| Crystal | Space group | System | Method | Remark | Result | measured |
|---|---|---|---|---|---|---|
| trigonal MgZn₂O₃ | #164 | (101̄0) surface, 10.4 Å thick | r2SCAN+D3(BJ) | - | theoretical band gap 0.2 eV | MgZn2O3 (alloy, P63mc): band gap = 3.99 eV (film, optical transmission) |
| orthorhombic Ag₄Al₃ | #71 | (1 0 0) surface, 7.6 Å thick | LDA | - | work function 4.5 eV | - |
| Janus SnSSe | P3m1 | - | rev-vdW-DF2 | - | theoretical smallest direct gap 1.078 eV | - |
| trigonal Cs₂LiCrBr₆ | #164 | (101̄0) surface, 12.9 Å thick | BLYP | - | theoretical band gap 1.7 eV | - |
| trigonal Fe₂CoNi₃ | #164 | (101̄0) surface, 4.3 Å thick | r2SCAN | - | density of states within about 0.2 eV of the Fermi level 1.051 states/eV per atom; spin polarisation near the Fermi level -71.61 %; largest spin moment on one atom 3.055 μB | - |
| rhombohedral GeSi₁₃ | #146 | neutral Cu interstitial, simulation box of 28 atoms | r2SCAN | - | largest shift of a host atom 0.070 Å | - |
| triclinic RhBi₂ | - | - | r2SCAN | - | density of states within about 0.4 eV of the Fermi level 0.283 states/eV per atom | - |
| rhombohedral CoPdGe₂Si₂ | #160 | (112̄0) surface, 5.9 Å thick | r2SCAN | - | mean distance to the nearest neighbour 2.328 Å; distance between the film's outermost nuclei 4.692 Å; shortest distance between two atoms 2.280 Å | - |
| rhombohedral CsIF₆ | #148 | (112̄0) surface, 12.2 Å thick | r2SCAN+SOC | doubtful: it includes the strain energy of another functional's geometry | surface energy 0.0 J/m2 | - |
| monoclinic ordered ZnS₀.₂₅Se₀.₇₅ | #8 | (0 1 0) surface, 5.9 Å thick | r2SCAN+D4+SOC | doubtful: it includes the strain energy of another functional's geometry | surface energy 0.6 J/m2 | - |
| YCu4As2 | P42/mnm | (100) surface, 7.3 Å film | rMS-RPBEl | - | density of states within about 0.2 eV of the Fermi level 0.360 states/eV per atom | - |
| hexagonal ordered Mg₀.₅Zn₀.₅Se | #187 | - | PBEsol+D3 | doubtful: the gap is so narrow that the bands may be crossed or inverted | theoretical band gap 0.1 eV | - |
| tetragonal Co₅Se₈ | #119 | neutral interstitial Se, simulation box of 26 atoms | LDA | - | density of states within about 0.4 eV of the Fermi level 0.649 states/eV per atom | - |
| InGa5Se5S | Cm | - | r2SCAN+D3(BJ)-ATM | - | hole mass (harmonic mean over directions) 0.335 m_e | - |
| Mg5Zn2In | Fmmm | neutral Mg interstitial, 32-atom cell, from the pure elements | MACE-MPA-0 (machine-learned potential) | doubtful: the cell, or its vacuum, may be too small for this result | formation energy 0.6 eV | - |
| tetragonal Ag₆SnSO₈ | #141 | - | MACE-MPA-0 (machine-learned potential) | - | elastic constant C44 19.99 GPa; highest zone-centre vibration of the computed cell 956.9 cm⁻¹; Poisson's ratio (Hill average) 0.350; longitudinal speed of sound in a polycrystal 3.537 km/s; transverse speed of sound in a polycrystal 1.698 km/s; elastic Debye temperature 229.0 K | - |
| tetragonal Mg₈Bi | #139 | (1 0 1) surface, 12.1 Å thick | PBEsol | - | work function 3.6 eV | - |
| orthorhombic In₂SnTeO₈ | #65 | (0 1 0) surface, 7.0 Å thick | r2SCAN+D3(BJ) | - | ionization energy 7.9 eV | - |
| Mg2SeS | P-4m2 | - | PET-OMat-S (machine-learned potential) | - | shear modulus (Hill average) 17.03 GPa; Young's modulus (Hill average) 45.83 GPa; energy of mixing from MgSe and MgS in the F-43m structure 8.057 meV/atom; Poisson's ratio (Hill average) 0.345; longitudinal speed of sound in a polycrystal 5.214 km/s; transverse speed of sound in a polycrystal 2.533 km/s | - |
| SrLa3Rh8 | R3m | neutral Rh vacancy (site 1 of 4), 36-atom cell, from the pure elements | BEEF-vdW | doubtful: it includes the strain energy of another functional's geometry | formation energy 1.7 eV | - |
| monoclinic Hf₂Te₃ | #11 | (1 0 0) surface, 13.9 Å thick | LDA | doubtful | density of states within about 0.2 eV of the Fermi level 0.334 states/eV per atom | - |
| trigonal BaRhO₆I | #149 | - | HSE06 | - | theoretical band gap 3.2 eV | - |
| monoclinic Cd₄ZnSTe₂Se₂ | #5 | - | Stillinger-Weber (force field) | - | bulk modulus 53 GPa | - |
| hexagonal Ca₃Pt₂In₃ | #189 | (101̄0) surface, 12.7 Å thick | r2SCAN+SOC | - | work function 3.0 eV | - |
| rhombohedral CdAt₂ | #166 | - | LAK | - | theoretical smallest direct gap 1.893 eV | - |
| InAlBSb3 | Imm2 | neutral In vacancy, 30-atom cell | PBEsol | - | density of states within about 0.4 eV of the Fermi level 0.207 states/eV per atom | - |
| trigonal ordered ZnSe₀.₃₇₅Te₀.₆₂₅ | #156 | Sb incorporated on the Te sublattice (site 5 of 5), 1 in every 15 substituted | HSE06 | doubtful: it includes the strain energy of another functional's geometry | substitution energy 1.9 eV | - |
| orthorhombic CsNaTiO₃ | #63 | P incorporated on the O sublattice (6-fold site), 1 in every 18 substituted | RS-DDH | - | theoretical widest gap near the Fermi level 2.692 eV; theoretical gap between filled and empty levels 2.692 eV; net spin moment of the cell 1 μB; largest spin moment on one atom 0.494 μB | - |
| SrPdSb | I41md | - | vdW-DF3-opt1 | - | density of states within about 0.4 eV of the Fermi level 0.457 states/eV per atom | - |
| monoclinic In₇P₄As₃ | #8 | neutral As on the In site (site 4 of 7), 42-atom supercell, elemental reference states | r2SCAN | doubtful | formation energy 2.1 eV | - |
| hexagonal MgCuP | #186 | (112̄0) surface, 9.9 Å thick | HSE06 | - | mean distance to the nearest neighbour 2.397 Å; distance between the film's outermost nuclei 9.272 Å; shortest distance between two atoms 2.231 Å | - |
| monoclinic CsSc₃Cu₂Te₆ | #12 | neutral Sc vacancy (7-fold site), 36-atom supercell, elemental reference states | r2SCAN | doubtful | formation energy 4.7 eV | - |